Crystal & Symmetry & System & Method & Remark & Result & observed \\
\hline
paraguanajuatite (bismuth triselenide) & - & under biaxial strain of -2% in the (0001) plane & optB88-vdW & - & volume 30 Å³/atom & unstrained Bi2Se3 (R-3m): volume 28.38 Å³/atom (diffraction) \\
Al$_{4}$CuRh & Cmmm & at 10 gigapascals & PBEsol & - & volume 15 Å³/atom & - \\
MoTiN & Cmmm & - & PET-OMat-S (machine-learned potential) & - & volume 12 Å³/atom & - \\
Co$_{3}$MoGe$_{4}$ & R3 & - & r2SCAN & - & magnetic moment 0.4 μB/atom & - \\
NiCoCaAs$_{2}$ & I-4m2 & - & LAK & - & density of states within about 0.2 eV of the Fermi level 0.315 states/eV per atom; spin polarisation near the Fermi level -7.30 %; largest spin moment on one atom 1.457 μB & - \\
Sc$_{2}$LuYO$_{6}$ & P-6m2 & - & SevenNet-0 (machine-learned potential) & without LO-TO splitting & highest zone-center phonon 699 cm-1 & - \\
RuGe & Pm-3m & - & r2SCAN & - & density 10.57 g/cm³; mean distance to the nearest neighbour 2.607 Å; lattice constant a 3.010 Å; mean distance from the Ge site to its 8 nearest neighbours 2.607 Å & - \\
delafossite silver aluminum oxide & R-3m & - & PBE & - & shear modulus (Hill average) 58.63 GPa; Young's modulus (Hill average) 155.7 GPa; elastic constant C11 276.3 GPa; elastic constant C12 77.80 GPa; elastic constant C13 55.61 GPa & - \\
PbInO$_{2}$ & P4/mmm & - & MACE-MPA-0 (machine-learned potential) & - & lowest optical phonon at the zone centre (negative if imaginary) -240.9 cm⁻¹ & - \\
1T-tungsten disulphide & P-3m1 & at 1 gigapascals & GFN1-xTB (tight binding) & - & volume 16 Å³/atom & WS2 (R3m) at ambient pressure: volume 17.74 Å³/atom (diffraction) \\
VHfCSi & R3m & - & SevenNet-l3i5 (machine-learned potential) & doubtful: it relaxed to a cell whose proportions differ from the given one's by over 8% & lowest optical phonon at the zone centre (negative if imaginary) 165.4 cm⁻¹ & - \\
cubic perovskite PbMoO3 & Pm-3m & - & r2SCAN & - & density of states within about 0.2 eV of the Fermi level 0.405 states/eV per atom & - \\